Simulation summary

Compound; Space group; Method; Remark; Result; observed
CsKSiF6; No. 216; PBEsol; -; "mean high-frequency relative permittivity 1.970; directionally averaged long-wavelength refractive index 1.403; refractive index difference n_e − n_o 0.000"; -
ordered CuI0.75Cl0.25; No. 215; PBEsol; doubtful: differences from other cells or methods may come from unequal k-meshes, smearings or other settings; mean high-frequency relative permittivity 6.520; -
NaBaSrO6Cl; No. 216; PBEsol; doubtful; mean high-frequency relative permittivity 3.856; -
Y2Sc3Al3N8; Pmm2; PBE; doubtful; "mean high-frequency relative permittivity 9.043; directionally averaged long-wavelength refractive index 3.007"; -
BaSrHfZrO6; No. 8; PBEsol; -; "mean high-frequency relative permittivity 4.699; directionally averaged long-wavelength refractive index 2.168"; -
Li4SiCPN3; No. 38; PBEsol; -; mean high-frequency relative permittivity 3.817; -
HfZrO4; I-4m2; PBEsol; -; "mean high-frequency relative permittivity 4.308; directionally averaged long-wavelength refractive index 2.075; refractive index difference n_e − n_o -0.035"; -
chalcopyrite CaGeN2; -; PBEsol; -; mean high-frequency relative permittivity 5.659; -
NaLiNb2O6; No. 146; r2SCAN; -; "mean high-frequency relative permittivity 4.767; directionally averaged long-wavelength refractive index 2.183; refractive index difference n_e − n_o -0.076"; -
Ag3CrO4Cl; No. 129; LDA; doubtful; "mean high-frequency relative permittivity 7.988; directionally averaged long-wavelength refractive index 2.826"; -
AgCu3O2; No. 166; PBEsol; doubtful; mean high-frequency relative permittivity 9.465; -
ordered Si0.5Ge2.5N4; No. 82; r2SCAN+D3(BJ); -; mean high-frequency relative permittivity 5.155; -
ordered InCl0.5I0.5; No. 12; PBEsol; doubtful; "mean high-frequency relative permittivity 9.119; directionally averaged long-wavelength refractive index 3.020"; -
Sc4InN5; R-3m; PBEsol; -; "mean high-frequency relative permittivity 10.79; directionally averaged long-wavelength refractive index 3.285"; -
TiSnO4; No. 65; PBEsol; -; "mean high-frequency relative permittivity 5.802; directionally averaged long-wavelength refractive index 2.409"; -
LuAlO3; No. 74; PBEsol; -; "mean high-frequency relative permittivity 4.225; directionally averaged long-wavelength refractive index 2.055"; LuAlO3 (Pnma): refractive index 1.94 (single crystal, at 365 nm, Ce-activated)
ordered AlAs0.25Sb0.75; No. 215; PBE+D3(BJ); doubtful; "mean high-frequency relative permittivity 11.45; directionally averaged long-wavelength refractive index 3.384"; -
W2PN3; Cm; PBEsol; doubtful; "mean high-frequency relative permittivity 16.09; directionally averaged long-wavelength refractive index 4.012"; -
NaLiH4N2; No. 43; PBEsol; -; "mean high-frequency relative permittivity 2.803; directionally averaged long-wavelength refractive index 1.674"; -
Mg2TiGeO6; No. 146; PBEsol; -; mean high-frequency relative permittivity 4.521; -
Mg4AsBrCl4; No. 38; PBEsol; -; "mean high-frequency relative permittivity 3.645; directionally averaged long-wavelength refractive index 1.909"; -
Mg3AsP; Cmme; PBEsol; doubtful; "mean high-frequency relative permittivity 9.134; directionally averaged long-wavelength refractive index 3.022"; -
AuCl; No. 141; PBEsol; -; "mean high-frequency relative permittivity 5.649; directionally averaged long-wavelength refractive index 2.377"; -
MgGeNP; No. 156; PBEsol; -; "mean high-frequency relative permittivity 8.059; directionally averaged long-wavelength refractive index 2.839"; -
HfZr2N4; No. 122; PBEsol; -; "mean high-frequency relative permittivity 7.137; directionally averaged long-wavelength refractive index 2.671"; -
AlGa3As2P2; Cmm2; PBEsol; doubtful; "mean high-frequency relative permittivity 11.20; directionally averaged long-wavelength refractive index 3.346"; -
Al4SbPAs2; Pm; PBE; doubtful; "mean high-frequency relative permittivity 9.962; directionally averaged long-wavelength refractive index 3.156"; -
YF3; No. 221; PBE; -; "mean high-frequency relative permittivity 1.961; directionally averaged long-wavelength refractive index 1.400; refractive index difference n_e − n_o 0.000"; YF3 (Pnma): electronic permittivity 2.397 (along b, 295 K, polarized infrared reflectance), refractive index 1.46 (at 2500 nm)
Sr2HfTiO6; I4/m; PBE; -; "mean high-frequency relative permittivity 5.195; directionally averaged long-wavelength refractive index 2.279; refractive index difference n_e − n_o 0.015"; -
rutile GeO2; No. 136; PBE; doubtful; "mean high-frequency relative permittivity 4.559; directionally averaged long-wavelength refractive index 2.135"; electronic permittivity 4.4 (along c), refractive index 2.05 (tetragonal, rutile)
Tl2SnF6; P-3m1; r2SCAN; -; "mean high-frequency relative permittivity 2.726; directionally averaged long-wavelength refractive index 1.651; refractive index difference n_e − n_o -0.036"; -
Mg3ZnSnSiO8; No. 160; r2SCAN; -; "mean high-frequency relative permittivity 3.397; directionally averaged long-wavelength refractive index 1.843; refractive index difference n_e − n_o -0.028"; -